Computed values

Q: What does DFT (r2SCAN) give for rock-salt sodium fluoride?
A: The atomic volume is 12.1 Å^3/atom.
In experiments on it, the volume is 12.49 Å³/atom (341 K, diffraction).

Task: estimate the hybrid DFT (HSE06) result for ordered AgAu₂Ga₁.₅Al₁.₅O₆ in P2/m, #10.
Answer: atomic volume 11.6 Å^3/atom